Calculated properties

| formula | symmetry | case | method | average volume per atom [Å³/atom] | lab value |
|---|---|---|---|---|---|
| NbBiCa$_2$O$_6$ | C2/m | - | DFT (PBEsol) | 13.8 | - |
| NbW$_2$TiC$_2$ | Pm | - | HISS | 12.6 | - |
| Al$_3$P$_2$N | I$\bar{4}$m2 | - | WC | 16.5 | - |
| SnAl$_3$ | Pm$\bar{3}$m | - | DFT-LDA | 18.4 | - |
| Pd$_2$Ta | Immm | uniaxial strain ε = -2.25% along [001] | OFR2 | 15.2 | unstrained Pd2Ta (Immm): volume 15.36 Å³/atom (diffraction) |
| AuPdCa | Imma | - | HSE12s | 20.3 | - |
| Cu$_3$AsS$_4$ | P$\bar{4}$3m | - | HSE06 hybrid DFT | 18.4 | Cu3AsS4 (Pmn21): volume 18.37 Å³/atom (diffraction) |
| AlRh2NiC | P4/mmm | - | DFT-LDA | 11.7 | - |
| ordered Cs$_{0.4}$Li$_{0.6}$I | C2/m | at a pressure of 4 GPa | DFT (PBEsol) | 30.7 | - |
| RhAcH$_6$ | R$\bar{3}$m | -1% (0001) biaxial strain | DFT (PBEsol) | 9.5 | - |
| Pd3Sn4 | C2/m | - | DFT (PBEsol) | 20.2 | - |
| 6H-ZnS | P6$_3$mc | at a pressure of 4.5 GPa | HSE06 hybrid DFT | 18.9 | ZnS (10-layer polytype, P63mc) at ambient pressure: volume 19.76 Å³/atom (diffraction) |
| PbZnAg$_2$Te$_4$ | I$\bar{4}$2m | - | HISS | 32.7 | - |
| Ag$_3$YMg$_2$ | P4/mmm | - | HSE06 hybrid DFT | 20.5 | - |
| WRu3Al2 | P4/mmm | -2% biaxial strain in the (100) plane | r2SCAN+SOC | 13.6 | - |
| ordered Sr$_{0.5}$Ca$_{0.5}$S | R$\bar{3}$m | - | vdW-DF-cx | 24.9 | - |